With GGA-PBE, we obtain for NiCo₇Fe₈ (P4/mmm) (ε_biax = -1% in the (001) plane) a lattice strain Δd/d_0 of the (001) planes of 1.329 %. With GW (G0W0 from PBE), we obtain for ScGaO₃ (R32) a calculated electronic band gap of 5.69 eV. With PBE+D3(BJ), we obtain for InAuAsCl (Pmn2₁) a ΔH_f of -0.18 eV atom⁻¹. Calculations on a sheet of Sb2S3 (+1% biaxial strain in its plane) with PW91 yield a frequency of the lowest Γ-point optical mode (negative values denote imaginary frequencies) of 49.25 cm⁻¹. With PBE+D3(BJ), we obtain for zirconium chloride (P2/c) (ε_biax = -1.2% in the (001) plane) a maximum first-shell bond length around zirconium of 2.674 Å and a lattice strain Δd/d_0 of the (001) planes of 0.650 %. With SevenNet-l3i5 (machine-learned potential), we obtain for SnCuMgGeO₆ (R3) a frequency of the lowest Γ-point optical mode (negative values denote imaginary frequencies) of 126.3 cm⁻¹. Calculations on HgCd₃Se₄ (P3m1) with PET-OMAD-S (machine-learned potential) (remark: without LO-TO splitting) yield a highest optical phonon frequency at Γ of 191 cm⁻¹. Calculations on AlGaN₂ (Cm) (ε_biax = -2% in the (001) plane) with GGA-PBE yield a lattice parameter a of 11.42 Å, a cell length b of 3.110 Å, a cell parameter along the c axis of 7.614 Å, a D_calc of 4.751 g/cc, an average distance from each atom to its closest neighbor of 1.906 Å and a minimum first-shell coordination distance d_min of Ga of 1.928 Å. Calculations on 3R-moly disulfide (R3m) with PBE+D3(BJ) yield an atomic volume of 17.2 Å³/atom. Experimentally, it has a volume of 17.61 Å³/atom (diffraction). Calculations on AlIn₃As₄ (Pmm2) with LDA yield an atomic volume of 26.2 Å³/atom. Calculations on TiZrBa₂O₆ (P4/mmm) with r²SCAN yield a CBM effective mass of 0.67 m₀. With PET-OMat-S (machine-learned potential), we obtain for ZrTiN2 (P4/mmm) an E − E(C2/m) of 20.79 meV/atom.